Simulation summary

Crystal, Space group, Case, Method, Remark, Result, experiment
LuTaSe4, P2/c, -, PBEsol, -, lowest zone-center optical phonon frequency (negative if imaginary) 38.60 cm⁻¹, -
yttrium niobium nitride (YNbN₂), P6₃/mmc, +4.5% equibiaxial strain in (0001), r2SCAN, -, lowest zone-center optical phonon frequency (negative if imaginary) 105.3 cm⁻¹, -
Hg₂CdS₂Se, Cmc2₁, -, PET-OMAD-S (machine-learned potential), -, lowest zone-center optical phonon frequency (negative if imaginary) 22.85 cm⁻¹; average lattice thermal conductivity at 300 K 0.750 W/(m K); average lattice thermal conductivity of the isotopically pure crystal at 300 K 0.753 W/(m K), -
CaZnAl intermetallic, F-43m, -, HSE12, -, lowest zone-center optical phonon frequency (negative if imaginary) 150.4 cm⁻¹, -
V₂IrCu intermetallic, P4/mmm, -, PBEsol, -, lowest zone-center optical phonon frequency (negative if imaginary) 121.8 cm⁻¹; basal-plane resistivity due to electron-phonon scattering at 300 K 45.03 micro-ohm cm; phonon-limited resistivity along the c axis at 300 K 78.42 micro-ohm cm; electron-phonon coupling strength λ 1.753; electron mean free path (EMFP) at 300 K 1.558 nm, -
NbNi₂ intermetallic, Cmcm, -, SevenNet-0 (machine-learned potential), -, lowest zone-center optical phonon frequency (negative if imaginary) 98.79 cm⁻¹, -
lanthanum zinc mercury silicide (LaZn₂HgSi), I4mm, -, HSE06, -, lowest zone-center optical phonon frequency (negative if imaginary) 68.57 cm⁻¹, -
Sr₂AsCl, R-3m, +3% biaxial (0001) strain at constant perpendicular cell length, LDA, -, lowest zone-center optical phonon frequency (negative if imaginary) 78.29 cm⁻¹, -
indium gallium aluminum antimonide (In₃Ga₂AlSb₆), P3m1, -, PBEsol, -, lowest zone-center optical phonon frequency (negative if imaginary) 24.00 cm⁻¹; average lattice thermal conductivity at 300 K 7.628 W/(m K); κ_ph(300 K) perpendicular to the c axis 8.905 W/(m K); average lattice thermal conductivity of the isotopically pure crystal at 300 K 7.689 W/(m K), -
antiperovskite Sr3PbO, Pm-3m, -, r2SCAN, -, lowest zone-center optical phonon frequency (negative if imaginary) 71.91 cm⁻¹, -
ZnMg₃CdS₂Te₃, Cm, -0.8% equibiaxial strain in (001), r2SCAN, -, "lowest zone-center optical phonon frequency (negative if imaginary) 45.22 cm⁻¹; ε_∞ (isotropic average) 5.419; n_avg (long-wavelength limit, mean over directions) 2.328", -
yttrium cobalt germanide (YCo₂Ge₂), I4/mmm, +3% biaxial (001) strain at constant perpendicular cell length, MACE-MPA-0 (machine-learned potential), -, lowest zone-center optical phonon frequency (negative if imaginary) 91.11 cm⁻¹, -
rubidium lithium aluminum fluoride (Rb₂LiAlF₆), Fm-3m, -, N12, -, "lowest zone-center optical phonon frequency (negative if imaginary) 115.4 cm⁻¹; ε_∞ (isotropic average) 2.088; n_avg (long-wavelength limit, mean over directions) 1.445; n_e − n_o 0.000", -
orthorhombic tin monosulfide, Pnma, -, PBEsol, doubtful: it relaxed to a cell whose proportions differ from the given one's by over 8%, lowest zone-center optical phonon frequency (negative if imaginary) 38.42 cm⁻¹; average lattice thermal conductivity at 300 K 2.046 W/(m K); average lattice thermal conductivity of the isotopically pure crystal at 300 K 2.081 W/(m K), "thermal conductivity = 1.23 W/(m K) (polycrystal, 295 K, less the electrons' part, laser flash)"
SiBiSe₃, P-31m, -, r2SCAN+D3(BJ), -, lowest zone-center optical phonon frequency (negative if imaginary) 27.90 cm⁻¹, -
NbCo4Al, F-43m, +0.75% uniaxial strain along [001], MACE-MPA-0 (machine-learned potential), -, lowest zone-center optical phonon frequency (negative if imaginary) 15.17 cm⁻¹, -
Pd₃Au intermetallic, I4/mmm, -1.5% equibiaxial strain in (100), HSE06, -, lowest zone-center optical phonon frequency (negative if imaginary) 114.1 cm⁻¹, -
Mg₃Se₂Te, Imm2, -, WC, -, lowest zone-center optical phonon frequency (negative if imaginary) 57.42 cm⁻¹, -
MgAuZn intermetallic, Pm, -, PET-MAD-S 1.6 (machine-learned potential), -, lowest zone-center optical phonon frequency (negative if imaginary) 49.40 cm⁻¹, -
infinite-layer CuCaO₂, -, -1.5% axial strain in the [110] direction, HSE06, -, lowest zone-center optical phonon frequency (negative if imaginary) 160.3 cm⁻¹, -
ZnBaTe₂O₇, Ama2, -3% biaxial (001) strain at constant perpendicular cell length, HSE06, -, lowest zone-center optical phonon frequency (negative if imaginary) 58.83 cm⁻¹, -
niobium cadmium iodide (NbCdI₄), C2/m, -, r2SCAN+D3(BJ), -, lowest zone-center optical phonon frequency (negative if imaginary) 47.67 cm⁻¹, -
ordered ZnS₀.₈Se₀.₂, R3m, -, PBEsol, -, lowest zone-center optical phonon frequency (negative if imaginary) 43.08 cm⁻¹, -
AlGa₃P₃Sb, R3m, using the Ga₃AlAs₃Sb cell parameters, r2SCAN, -, lowest zone-center optical phonon frequency (negative if imaginary) 52.20 cm⁻¹, -